First-principles data

Crystal & Space group & System & Theory & Remark & Result & experiment \\
\hline
Ga3NO3 & P63/m & +1% biaxial strain in the (0001) plane, other dimensions held & GGA-PBEsol & - & mean distance to the nearest neighbour 1.865 Å; shortest distance from Ga to its first shell of neighbours 1.840 Å; longest distance from Ga to its first shell of neighbours 1.905 Å & - \\
rock-salt PbTe & Fm$\bar{3}$m & - & GGA-PBEsol & - & volume 33 Å³/atom & volume = 33.61 Å³/atom (298 K, diffraction) \\
ZrTi$_2$Sr$_3$O$_9$ & P4/mmm & - & GGA-PBE & - & volume 13 Å³/atom & - \\
Al$_3$P$_2$Sb & P3m1 & - & GGA-PBEsol & - & lowest optical phonon at the zone centre (negative if imaginary) 58.38 cm⁻¹ & - \\
MgAgZnSb & F-43m & - & optB88-vdW & - & density of states within about 0.2 eV of the Fermi level 0.338 states/eV per atom; mean Fermi velocity 9.108 10⁵ m/s & - \\
CeLaH$_6$ & R$\bar{3}$m & biaxial ε$_∥$ = -1.2%, (11$\bar{2}$0) plane & GGA-PBEsol & - & magnetic moment 0.1 μB/atom & - \\
Ni$_8$CoFe$_2$Mn & P4mm & - & PET-OMat-S (machine-learned potential) & without LO-TO splitting & highest zone-center phonon 284 cm-1 & - \\
MgCd2SnO4 & Amm2 & -2% uniaxial strain along [010] & r2SCAN+D3(BJ) & - & volume 15 Å³/atom & - \\
NiSi & Pmmn & biaxial ε$_∥$ = +2.4%, (010) plane & GGA-PBEsol & - & density of states within about 0.2 eV of the Fermi level 0.291 states/eV per atom; mean Fermi velocity 5.828 10⁵ m/s; energy relative to the unstrained cell 8.178 meV/atom; mean in-plane stress, positive in tension 4.643 GPa & - \\
AlMn$_2$As & P2$_1$ & - & GGA-PBEsol & - & density of states within about 0.2 eV of the Fermi level 0.609 states/eV per atom; spin polarisation near the Fermi level -22.38 %; largest spin moment on one atom 2.175 μB & - \\
VTaCN & P31m & - & r²SCAN & - & density of states within about 0.4 eV of the Fermi level 0.592 states/eV per atom & - \\
skutterudite Os$_4$LaSb$_{12}$ & - & pressure: 8 GPa & DFT-LDA & doubtful & density of states within about 0.4 eV of the Fermi level 0.308 states/eV per atom & - \\